Simulation summary

According to PBE, trigonal AlB<sub>2</sub>P<sub>2</sub>As in P3m1, no. 156 (+2% biaxial strain parallel to (10-10)) has a DOS within ~0.2 eV of E<sub>F</sub> of 0.245 states/eV per atom.

According to vdW-DF2, trigonal TaVS<sub>2</sub>Se<sub>2</sub> in P3m1, no. 156 (in the TaMoS<sub>2</sub>Se<sub>2</sub> lattice) has a DOS within ~0.2 eV of E<sub>F</sub> of 0.572 states/eV per atom, a spin polarization near E<sub>F</sub> of -13.52 % and a maximum atom-resolved spin moment of 0.955 μB.

According to rVV10, Mo2SeTe3 in P3m1 (-2% uniaxial strain along [0001]) has a volume of 25 Å^3/atom.

At the PET-OMat-S (machine-learned potential) level, 4H-Ag in P6<sub>3</sub>/mmc, no. 194 shows a lowest ω<sub>opt</sub>(Γ) (< 0 if imaginary) of 47.96 1/cm.

According to PBEsol, tetragonal Ag<sub>5</sub>FBr<sub>4</sub> in I4/mmm, no. 139 has a unit cell dimension a of 9.130 angstrom, a cell parameter along the c axis of 5.424 angstrom, a theoretical density of 6.449 g/cc and a mean nearest-neighbour distance of 2.560 angstrom.

At the PBE level, hexagonal intermetallic Zr<sub>2</sub>V<sub>3</sub>Pb<sub>4</sub> in P6<sub>3</sub>/mcm, no. 193 shows an enthalpy of formation of 0.2 eV per atom.

According to PBE, rhombohedral sodium scandium fluoride NaScF<sub>4</sub> in R-3m, no. 166 has a C<sub>33</sub> of 82.22 GPa, a C<sub>44</sub> of 34.13 GPa, a Poisson's ratio (Voigt–Reuss–Hill average) of 0.295, an isotropic aggregate V<sub>P</sub> of 5.627 km s⁻¹, a transverse acoustic velocity v<sub>T</sub> in polycrystalline form of 3.037 km s⁻¹ and a Debye temperature from elastic constants of 432.2 K.

At the LDA level, Cu2InAlO4 in C2/m (+1.6% uniaxial strain along [010], other dimensions held) (remark: doubtful) shows a harmonic average of the effective mass of holes over crystal directions of 2.463 m_e.

According to PET-OMAD-S+D3(BJ) (machine-learned potential), trigonal Bi<sub>2</sub>SbSe<sub>3</sub> in P3m1, no. 156 (+2% biaxial strain parallel to (0001)) has a volume of 27 Å^3/atom.

According to PBE0, the cadmium telluride CdTe has a theoretical direct gap E<sub>g</sub>,dir of 2.313 eV. Measurements on it find a band gap of 1.45 eV (bulk).

According to PBE, rhombohedral ZnSiO<sub>3</sub> in R32, no. 155 has a lowest ω<sub>opt</sub>(Γ) (< 0 if imaginary) of 76.17 1/cm.

At the HSE06@PBE level, defect chalcopyrite CdGa<sub>2</sub>Se<sub>4</sub> ((110) in-plane biaxial strain of +2%, no out-of-plane cell relaxation) shows a theoretical VBM–CBM gap of 2.1 eV. In experiments on unstrained CdGa2Se4 (defect chalcopyrite, I-4), the band gap is 2.43 eV (298 K).

At the PBEsol level, tetragonal intermetallic GdLiAl<sub>3</sub> in I4mm, no. 107 shows a maximum atom-resolved spin moment of 6.837 μB.

At the PBE level, BaPbHf2S6 in P4/mmm (remark: doubtful: it includes the strain energy of another functional's geometry) shows an enthalpy of formation of -1.4 eV per atom.

According to EAM (force field), trigonal intermetallic Co<sub>3</sub>Ni<sub>4</sub>Cu in P3m1, no. 156 has a lowest ω<sub>opt</sub>(Γ) (< 0 if imaginary) of 49.11 1/cm.

At the HSE06 level, tetragonal cesium magnesium bromide Cs<sub>3</sub>MgBr<sub>5</sub> in I4/mcm, no. 140 shows a theoretical direct gap E<sub>g</sub>,dir of 5.114 eV.

According to PBE, a 2D sheet of ScSbSeSTe (-1% in-plane biaxial strain) has a conduction-band effective mass of 0.36 m_e.

According to TPSS, monoclinic intermetallic RhCo<sub>6</sub>Ni in Pm, no. 6 has a DOS within ~0.2 eV of E<sub>F</sub> of 1.098 states/eV per atom, a spin polarization near E<sub>F</sub> of -63.44 % and a maximum atom-resolved spin moment of 1.736 μB.

At the PBEsol level, orthorhombic platinum nickel silicide Pt<sub>3</sub>NiSi<sub>4</sub> in Pmc2<sub>1</sub>, no. 26 shows a DOS within ~0.4 eV of E<sub>F</sub> of 0.278 states/eV per atom.

According to PET-OMat-S (machine-learned potential), Hf2AgIn in P4mm has an enthalpy of formation of -0.1 eV per atom.

According to LAK, cubic intermetallic CoRuAl in F-43m, no. 216 has an average Fermi velocity of 4.708 10⁵ m/s and a maximum atom-resolved spin moment of 2.178 μB.

At the LDA level, cubic intermetallic TaCo<sub>2</sub> in Fd-3m, no. 227 shows a net magnetic moment μ of 0.1 μ_B/atom.

According to r2SCAN, wurtzite BP (+1% biaxial strain parallel to (0001)) (remark: without LO-TO splitting) has a highest optical phonon frequency at Γ of 801 1/cm. Measurements on unstrained BP (zinc blende, F-43m) find a highest zone-centre phonon of 794 cm⁻¹ (300 K, Raman scattering).

At the MACE-MPA-0 (machine-learned potential) level, RuNiAl2 in P4/mmm shows a bulk modulus of 176 GPa.